{"formula": "Ag₂In", "sg": "#8", "case": "(001) plane strained biaxially by -2.4%", "xc": "LDA", "average volume per atom [Å³ per atom]": 18}
{"formula": "nickel monoaluminide (NiAl)", "sg": "#166", "xc": "SevenNet-l3i5 (machine-learned potential)", "average volume per atom [Å³ per atom]": 13, "measured": "NiAl (Pm-3m): volume = 11.96 Å³/atom (diffraction)"}
{"formula": "anatase-type ZrO2", "sg": "I41/amd", "xc": "revTPSS", "average volume per atom [Å³ per atom]": 15, "measured": "ZrO2 (P21/c): volume = 11.88 Å³/atom (diffraction)"}
{"formula": "beta-copper(I) bromide", "xc": "SevenNet-l3i5 (machine-learned potential)", "average volume per atom [Å³ per atom]": 23, "measured": "volume = 23.77 Å³/atom (diffraction)"}